DFT results

TlGaF4 in P4/mbm / GGA-PBEsol / formation energy per atom: -2.36 eV/atom
neptunium hexaboride in Pm-3m / GGA-PBE / formation energy per atom: -0.30 eV/atom
RbNaZrF6 in F-43m / r²SCAN0 / formation energy per atom: -3.73 eV/atom
lithium metatitanate in C2/m / GGA-PBE / formation energy per atom: -2.64 eV/atom [lab value: Li2TiO3 (C2/c): formation enthalpy -1670 kJ/mol (298 K, Kubaschewski's thermochemical tables)]